PBE gives layered perovskite SRO214 [I4/mmm, #139] (-1% strain applied along the [100] axis) a net magnetic moment of 0.04 μB/atom.
PBE predicts that the vanadium iron nickel boride V2Fe12Ni9B6 [Fm-3m, #225] has a net magnetic moment of 0.62 μB/atom.
LDA predicts that WReS2Se2 [P-6m2, #187] (at a pressure of 2 GPa) has a net magnetic moment of 0.00 μB/atom.
r2SCAN+rVV10 gives VSnSe4 [P3m1] a net magnetic moment of 0.18 μB/atom.
r²SCAN gives TiVO3 [R3c] (on the lattice of TiAlO3) a net magnetic moment of 0.30 μB/atom.
LDA gives the manganese nickel gold antimonide Mn2NiAuSb2 [R3m, #160] (at a pressure of 8 GPa) a net magnetic moment of 1.43 μB/atom.
PBEsol gives the Mn-Fe-Ni compound MnFeNi2 [Pmmm, #47] (under biaxial strain of +1.5% in the (010) plane, other dimensions fixed) a net magnetic moment of 0.00 μB/atom.
r²SCAN gives LaMnSbO6 [P-31c, #163] a net magnetic moment of 0.33 μB/atom.
PBEsol predicts that the Pt-Mn compound PtMn [R-3m, #166] (remark: not the ground state) has a net magnetic moment of 1.98 μB/atom.
LDA+U predicts that the scandium bismuth iron oxide ScBi2FeO6 [R3, #146] (under biaxial strain of +2.25% in the (0001) plane) (remark: not the ground state) has a net magnetic moment of 0.50 μB/atom.
PBEsol predicts that H4FeO2Cl2 [C2/m] (+1% biaxial strain in the (010) plane) has a net magnetic moment of 0.44 μB/atom. In the lab, unstrained H4FeO2Cl2 (C2/m) shows a saturation moment per atom of 0.4722 μB (in a saturating field, 4 K, static-field magnetization).
vdW-DF-C09 gives D03 Fe3Ga [Fm-3m, #225] a net magnetic moment of 1.48 μB/atom.